crystal	space group	system	functional	mean atomic volume [A^3/atom]	measured
GeSn2C3	P3m1	at 2 GPa	DFT (LDA)	14.1	-
beta-cristobalite silica	I-42d	-0.5% biaxial strain in the (001) plane	PBE+D4	14.2	unstrained SiO2 (P3121): volume 12.58 Å³/atom (diffraction)